## Co<sub>5</sub>Cr (Cm)
PBEsol results
remark: doubtful
net magnetic moment μ: 0.74 μB/atom

## tetragonal Mn3SiC (No. 140)
HSE06 results
net magnetic moment μ: 1.68 μB/atom

## GdCr2Si2 (I4/mmm), (100) surface, 7.6 Å film
PBEsol results
remark: doubtful
net magnetic moment μ: 1.67 μB/atom

## Lu4Sc2IrO12 (P1)
r2SCAN+D3(BJ) results
net magnetic moment μ: 0.16 μB/atom

## rutile O<sub>2</sub>V, (101) facet, t<sub>film</sub> = 9.5 Å
PBEsol results
net magnetic moment μ: 0.33 μB/atom

## MnO<sub>2</sub> (Fd-3m), (001) facet, t<sub>film</sub> = 6.0 Å
vdW-DF2 results
remark: not the ground state
net magnetic moment μ: 0.99 μB/atom

## I<sub>6</sub>K<sub>2</sub>Mn (Fm-3m)
HSE06 results
net magnetic moment μ: 0.33 μB/atom

## Co<sub>3</sub>Fe<sub>3</sub>Ni<sub>2</sub>Pt<sub>2</sub> (P4mm), (110) facet, t<sub>film</sub> = 5.9 Å
PBEsol results
net magnetic moment μ: 1.58 μB/atom

## Nb3ReSe8 (No. 8), 2D form, 2 layers
r2SCAN+D3(BJ) results
remark: doubtful
net magnetic moment μ: 0.15 μB/atom

## trigonal EuCd2Sb2 (No. 164)
r²SCAN results
net magnetic moment μ: 1.40 μB/atom
measured: saturation moment per atom 1.4 μB (trigonal, single crystal, in a saturating field, 2 K, isothermal magnetisation)

## MnTa<sub>2</sub>W (Fm-3m), (110) facet, t<sub>film</sub> = 6.6 Å
PBEsol+SOC results
remark: doubtful
net magnetic moment μ: 0.30 μB/atom

## FeCoSi (Pnma)
HSE06 results
net magnetic moment μ: 1.26 μB/atom